Calculated properties

- CoFe₄Pd (No. 6): r2SCAN meta-GGA magnetic moment 2.20 μB per atom
- O₄TaV (No. 65): PW91 magnetic moment 0.33 μB per atom
- MnPtAs (F-43m), on the lattice of MnPtSb: GGA-PBEsol magnetic moment 1.37 μB per atom
- NiO₄PTl (No. 15): PBE+U magnetic moment 0.00 μB per atom
- F₆FeMnNa (No. 150): r2SCAN meta-GGA magnetic moment 0.00 μB per atom
- bismuth manganite (BiMnO₃) (No. 146): GGA-PBE (remark: not the ground state) magnetic moment 0.20 μB per atom; vs measured: BiMnO3 (monoclinic distorted perovskite, C2/c): saturation moment per atom = 0.72 μB (ceramic, 5 K, magnetometry)
- Fe₃Pt₂ (No. 123): WC magnetic moment 1.83 μB per atom
- FeLa₄Mn₃Si₄ (No. 25): LAK magnetic moment 0.79 μB per atom
- F₄KMnRb (No. 107), +3% biaxial strain in the (100) plane: PBEsol+U magnetic moment 0.71 μB per atom
- Mn₂SeTe (No. 166), on the lattice of Mn2STe: GGA-PBEsol magnetic moment 0.00 μB per atom
- HgO₆OsSr₂ (No. 225): SCAN magnetic moment 0.20 μB per atom
- Ba₂FeHgS₄ (No. 123), -0.5% biaxial strain in the (110) plane: GGA-PBEsol magnetic moment 0.40 μB per atom
- CoHg₅O₆ (No. 156): GGA-PBE magnetic moment 0.27 μB per atom
- Cu₂NiS₈Ti₃ (No. 166), -1.6% biaxial strain in the (0001) plane: GGA-PBE magnetic moment 0.10 μB per atom
- CoFe₃Mn₄Pt₄ (No. 25): GGA-PBE magnetic moment 2.15 μB per atom
- Na₃O₉S₂V (No. 11): PBE+U magnetic moment 0.13 μB per atom
- vanadium diselenide (VSe₂), 2D sheet: WC (remark: doubtful) magnetic moment 0.09 μB per atom
- Fe5Pt3Ni2 (P4/mmm), -3% biaxial strain in the (100) plane: revPBE magnetic moment 1.63 μB per atom
- europium(II) hydride (EuH₂) (No. 62), +1.5% biaxial strain in the (001) plane, other dimensions held: SCAN magnetic moment 2.33 μB per atom
- AgCe₂Li₃ (No. 166): GGA-PBEsol magnetic moment 0.36 μB per atom
- AgCrHfS₄ (No. 10): HSE03 magnetic moment 0.43 μB per atom
- FeLi₂N₆Os (No. 148), at 16 GPa: r²SCAN+rVV10 magnetic moment 0.00 μB per atom
- CoIrO₆Sr₂ (No. 2): PBE+U magnetic moment 0.00 μB per atom
- Mn₂NiO₁₈V₆ (No. 2): r2SCAN meta-GGA magnetic moment 0.44 μB per atom